| Crystal | Space group | System | experiment | Theory | Computed VBM–CBM gap [eV] |
|---|---|---|---|---|---|
| Cs2TaBr2I4(110) slab | #12 | 19.3 Å film | - | vdW-DF2 | 0.00 |
| Na2SrCoO4 | I-4 | (100) surface, 11.4 Å film | - | HISS | 3.19 |
| BaTeI(010) slab | #71 | 13.0 Å film | - | HSE12 | 2.50 |
| ScRhAu2(100) slab | #139 | 9.7 Å film | - | mTASK | 0.00 |
| Ti2Ga5(100) slab | #127 | 9.0 Å film | - | HSE06 | 0.00 |
| Sr4Mg3Ag | P4/mmm | (110) surface, 11.4 Å film | - | HISS | 0.00 |
| Pt4Cu3Sn(100) slab | #139 | 6.0 Å film | - | HSE06 | 0.00 |
| U2Co2In | P4/mbm | - | - | HSE03 | 0.00 |
| AgCuIn2Se4(100) slab | #121 | 8.9 Å film | AgCuIn2Se4 (alloy, I-42d): band gap 1.09 eV (film, 300 K, optical transmission) | PBEsol | 0.28 |
| Hf2Al(100) slab | #140 | 16.9 Å film | - | PBEsol | 0.00 |
| CaMg2PAs | #156 | - | - | GW (G0W0@HSE06) | 2.36 |
| RbLuO2(11-20) slab | #194 | 8.5 Å film | - | HSE06 | 2.74 |
| HfWAg | P4/nmm | - | - | HSE06 | 0.00 |
| VSnO4(110) slab | #109 | 13.9 Å film | - | BEEF-vdW | 0.00 |
| Nb3N(100) slab | #62 | 5.5 Å film | - | PBEsol | 0.00 |
| V2MoFe(110) slab | #225 | 4.1 Å film | - | HISS+SOC | 0.00 |
| Sr4ZnIn | - | (110) film, about 8 Å thick, with Cd for the outermost In | - | r²SCAN | 0.00 |
| CaFeC | - | (100) film, about 12 Å thick (on the ordered crystal's own axes), with Sr for the outermost Ca | - | v2-sregTM | 0.00 |
| LaY4Se5(11-20) slab | #166 | 6.1 Å film | - | PBEsol | 0.00 |
| HfPdAu2 | Pmmn | (001) surface, 15.0 Å film | - | r²SCAN | 0.00 |
| Ta3NbS10 | #1 | - | - | evGW0@r2SCAN | 1.06 |
| MgLa2Zn(110) slab | #225 | 13.4 Å film | - | HSE06 | 0.00 |
| LaTlSSe | R3m | (11-20) surface, 10.7 Å film | - | N12-SX | 2.27 |
| HfB2 | - | (10-11) film, about 15 Å thick, with Zr for the outermost Hf | - | HSE06 | 0.00 |
| wurtzite MgS | P63mc | (11-20) surface, 6.0 Å film | - | GW (G0W0@r2SCAN) | 5.86 |
| Cd3S2Te(100) slab | #44 | 4.3 Å film | - | HSE06 | 2.99 |
| TeO2(010) slab | #43 | 7.9 Å film | bulk TeO2 (α, P41212): optical gap 3.75 eV | HSEsol+SOC | 4.58 |
| Y3Ir | #62 | - | band gap 0 eV (metallic, no gap) | PBEsol | 0.00 |
| YSc2Pd4Zn | #166 | - | - | HISS | 0.00 |
| B4TeSe3S4 | #1 | - | - | r2SCAN+D3(BJ) | 1.71 |
| rutile-type CrO2(100) slab | - | 8.8 Å film | - | vdW-DF-cx | 0.00 |
| Cr2C | #140 | - | - | LAK | 0.00 |